Calculated properties

formula	space group	case	theory	remark	surface energy [J/m²]	measured
ZnZrO<sub>3</sub>	R3c, #161	(11-20) facet, slab thickness = 10.6 Å	MACE-MPA-0+D3(BJ) (machine-learned potential)	-	1.45	-
TiNbRu<sub>2</sub>	Fm-3m, #225	(110) facet, slab thickness = 6.6 Å	LDA	doubtful: it includes the strain energy of another functional's geometry	2.56	-
Pd<sub>2</sub>GeSi	Pmn2<sub>1</sub>, #31	(100) facet, slab thickness = 6.9 Å	PBEsol	-	1.46	-
Pt	Fm-3m, #225	(111) facet, slab thickness = 11.5 Å	PBEsol	doubtful: it includes the strain energy of another functional's geometry	1.92	Pt (Fm-3m): mean surface energy 2.49 J/m² (by extrapolating the liquid's surface tension to 0 K)
PbSi2Ge3	I-4m2	(100) surface, 6.2 Å film	PBE	-	0.66	-
Fe<sub>2</sub>O<sub>3</sub>	R-3c, #167	(0001) facet, slab thickness = 6.6 Å	rigid-ion Morse (force field)	-	3.59	Fe2O3 (haematite, R-3c): mean surface energy 1.357 J/m² (surface free energy in vacuo)
GaAl<sub>2</sub>P<sub>3</sub>	I-4m2, #119	(100) facet, slab thickness = 7.7 Å	PET-MAD-S 1.6+D3(BJ) (machine-learned potential)	-	1.12	-
tetragonal SrC<sub>2</sub>	I4/mmm, #139	(110) facet, slab thickness = 5.8 Å	r2SCAN	-	0.41	-
KLaAl<sub>8</sub>	C2/m, #12	(010) facet, slab thickness = 8.9 Å	PBE	-	0.80	-
wurtzite MgTe	P63mc	(10-10) surface, 7.9 Å film	PBE+D3(BJ)	-	0.46	-
L21 MnNi<sub>2</sub>Ge	-	(110) facet, slab thickness = 4.0 Å	LDA	doubtful: it includes the strain energy of another functional's geometry	1.80	-
GaTaC<sub>2</sub>	R3m, #160	(11-20) facet, slab thickness = 6.9 Å	PBEsol	doubtful: it includes the strain energy of another functional's geometry	2.09	-
monoclinic LaBO<sub>3</sub>	-	(010) facet, slab thickness = 7.7 Å	CHGNet 0.3.0 (machine-learned potential)	-	0.80	-
AlW<sub>2</sub>	Fmmm, #69	(001) facet, slab thickness = 6.5 Å	r2SCAN	doubtful: it includes the strain energy of another functional's geometry	3.98	-
WC-type NbN	-	(11-20) facet, slab thickness = 7.3 Å	PBE+SOC	doubtful: it includes the strain energy of another functional's geometry	3.02	-
BaCuNiAs<sub>2</sub>	I-4m2, #119	(100) facet, slab thickness = 6.3 Å	SevenNet-l3i5 (machine-learned potential)	-	0.52	-